We ran HSE06@PBE on a sheet of As4P3Br3 (+2.4% uniaxial strain along a shortest lattice vector, other dimensions held) (remark: doubtful) and found that its electron affinity (EA) is 4.43 eV.

We ran PBEsol on Cd2MgTe3 (P3m1) (-1.2% uniaxial strain parallel to [11-20]) and found that its cell volume per atom is 33.8 A^3/atom.

When Sb2Te3 (antimony(III) telluride) (R-3m) is calculated with PBE+D3(BJ), the E_form is -0.13 eV per atom. Measurements on it find a formation enthalpy of -56.5 kJ/mol (rhombohedral, 298 K).

When ZnMg2O3 (P-3m1) ((0001) plane strained biaxially by +2%, remaining dimensions unchanged) is calculated with rigid-ion Morse (force field), the strain energy is 8.464 meV atom⁻¹ and the direction-averaged in-plane stress σip (positive for tension) is 5.717 GPa.

We ran PBE+D3(BJ) on VWSe4 (P-3m1) and found that its E_form is -0.62 eV per atom.

When Ta2LuLaO8 (P2) is calculated with MACE-MPA-0 (machine-learned potential), the min. optical phonon freq. at Γ (imag. as negative) is 16.61 cm⁻¹.

We ran PBE on Sn3Ni3Ti2Hf (Imm2) and found that its cell volume per atom is 18.1 A^3/atom.

We ran PBE on Sb3As (R-3m) ((0001) in-plane biaxial strain of +1.5%) and found that its strain energy is 3.821 meV atom⁻¹ and its direction-averaged in-plane stress σip (positive for tension) is 1.373 GPa.

When In6P5As (C222) (-2.4% biaxial strain in the (001) plane) is calculated with PET-MAD-S 1.6 (machine-learned potential), the strain energy is 7.710 meV atom⁻¹ and the direction-averaged in-plane stress σip (positive for tension) is -2.017 GPa.

When GdNi9Sn2 (P4/mbm) is calculated with PBE+U, the length of lattice vector a is 8.201 Å and the unit-cell edge length c is 4.887 Å.

When Al8Cu3Ni2Co3 (Pmm2) (at 20 gigapascals) is calculated with LDA (remark: doubtful: the smearing may have much effect on the result), the maximum site-projected spin moment is 0.000 Bohr magnetons.

When CuPt3 (Pmmm) (at 5 gigapascals) is calculated with PET-MAD-S 1.6 (machine-learned potential), the cell volume per atom is 14.2 A^3/atom.

When NiFe3N (Pm-3m) (at 3 gigapascals) is calculated with PBEsol, the total magnetic moment per atom is 1.30 μB/atom. Measurements on NiFe3N (Pm-3m) at ambient pressure find a saturation moment per atom of 1.44 μB.

When a sheet of Sn3Se4S2 (+2% uniaxial strain in its plane, at right angles to a shortest lattice vector, other dimensions held) is calculated with PBE, the IP is 6.31 eV.

We ran PBE on tetragonal zirconium dioxide ([001], [100] shear strain component = +4.5%) and found that its strain energy is 0.840 meV atom⁻¹ and its shear stress is 0.489 GPa.

We ran PBE on Ru2NbHfO8 (C2/m) and found that its density of states within about 0.4 eV of the Fermi energy is 0.578 states/eV per atom, its spin polarization near the Fermi level is -36.50 % and its maximum site-projected spin moment is 0.693 Bohr magnetons.

When Al3InB2N6 (P3m1) is calculated with PBE, the hole effective mass mh* harmonically averaged over directions is 0.848 m_e.

We ran PBE on W2SO9 (Cmmm) (at 3 gigapascals) and found that its cell volume per atom is 13.2 A^3/atom.

We ran PBE on Ti2Ni3PdSi2 (Pmm2) and found that its cell volume per atom is 12.9 A^3/atom.

When zinc-blende CdS (F-43m) is calculated with PBEsol, the incompressibility is 61 GPa. Experimentally, CdS (hexagonal, P63mc) has a bulk modulus of 59 GPa (293 K, polycrystal average from single-crystal data).

We ran PBE0@PBE on 3C-silicon carbide and found that its theoretical bandgap is 2.91 eV. Experimentally, SiC (F-43m) has a band gap of 2.23 eV (3C).

We ran PBEsol on LaBN2 (P-1) ((010) in-plane biaxial strain of -3%) (remark: doubtful) and found that its conduction-band effective mass is 1.14 m_e.

When Mo2W3 (Fmmm) ((001) in-plane biaxial strain of -1%) is calculated with PBEsol, the length of lattice vector a is 3.114 Å, the unit-cell parameter b is 4.407 Å, the unit-cell edge length c is 22.45 Å, the D_calc is 16.03 g cm⁻³, the ⟨dNN⟩ is 2.698 Å and the shortest Mo–X distance (X in the first shell) is 2.698 Å.

When rocksalt scandium nitride is calculated with BLYP, the shear modulus (VRH average) is 146.6 GPa, the Hill-averaged Young's modulus is 347.4 GPa, the c11 is 350.8 GPa, the c12 is 100.1 GPa, the c44 is 162.8 GPa and the Hill-averaged Poisson ratio is 0.185.

When GeSi7 (R3) is calculated with MACE-MPA-0 (machine-learned potential), the E_form is 0.15 eV per atom.

When Ta2O5 (Pmmn) is calculated with SevenNet-0 (machine-learned potential), the E_form is -2.89 eV per atom. When Ta2O5 (phase not stated) is measured, the formation enthalpy is -2090 kJ/mol (298 K).

We ran PET-OMAD-S (machine-learned potential) on WBa3S6 (Fm-3m) and found that its cell volume per atom is 28.3 A^3/atom.

We ran LDA on NiWO4 (P2/c) (spins ferromagnetic) and found that its maximum site-projected spin moment is 1.522 Bohr magnetons. Measurements on NiWO4 (P2/c) find an ordered moment of 2.25 μB (single crystal, for Ni, single-crystal neutron diffraction).

When YInN2 (P4/nmm) is calculated with PBE, the theoretical Eg (direct) is 0.820 eV.

We ran PBE on AlCu2Ni (P2/m) ((001) in-plane biaxial strain of -0.5%) (remark: doubtful) and found that its direction-averaged in-plane stress σip (positive for tension) is -1.597 GPa.

When ZrHfGe2O8 (P2) ([010], [001] shear strain component = +2.25%) is calculated with PBEsol, the conduction-band effective mass is 0.47 m_e.

When AlIn6P7 (R3m) (fixed Ga6AlP7 cell) is calculated with PBE, the ⟨dNN⟩ is 2.370 Å and the mean distance d_avg of the 4 nearest atoms from the In site is 2.402 Å.